First-principles data

## Zr3N2O3 (space group Cmc21)
PBE results
calculated energy gap: 2.80 eV

## orthorhombic Sr4Ga2PN (space group Amm2)
LDA results
calculated energy gap: 0.00 eV

## high quartz (SiO2)
PBEsol results
calculated energy gap: 5.53 eV
lab value: SiO2 (α-quartz, P3121): band gap = 8.9 eV

## rutile (TiO2), uniaxial [001] strain of +3%, laterally clamped
HSE06 results
calculated energy gap: 3.30 eV
lab value: unstrained TiO2 (rutile, P42/mnm): band gap = 3.0 eV (bulk)

## monoclinic In4Ga2P3As3 (space group Cm), under +5.4% shear between [001] and [010]
AM05 results
calculated energy gap: 0.18 eV

## trigonal Ca2NH (space group P-3m1)
PBEsol results
calculated energy gap: 1.59 eV

## rhombohedral lithium niobium chloride (LiNbCl6) (space group R-3), under uniaxial strain of -0.8% in the [0001] direction
LDA results
calculated energy gap: 1.93 eV

## CuPt-ordered GaAlAs2 (space group R3m), at 1 gigapascals
GW (G₀W₀@PBEsol) results
calculated energy gap: 1.55 eV

## tetragonal Ta4PBr (space group P4mm)
LDA results
calculated energy gap: 0.00 eV

## cubic HfO2 (space group Fm-3m)
HSE06@PBE results
calculated energy gap: 5.64 eV
lab value: HfO2 (monoclinic, P21/c): band gap = 5.7 eV

## layered perovskite Sr2MoO4 (space group I4/mmm), +3% biaxial strain in (001), no Poisson relaxation
vdW-DF results
calculated energy gap: 0.00 eV
lab value: unstrained Sr2MoO4 (I4/mmm): band gap = 0 eV (a metal, no gap)

## 2H-WSe2 (space group P63/mmc), -1% biaxial strain in the (0001) plane
HSE06@PBE results
calculated energy gap: 1.28 eV
lab value: unstrained WSe2 (P63/mmc): band gap = 1.16 eV (single crystal, indirect, photocurrent spectroscopy)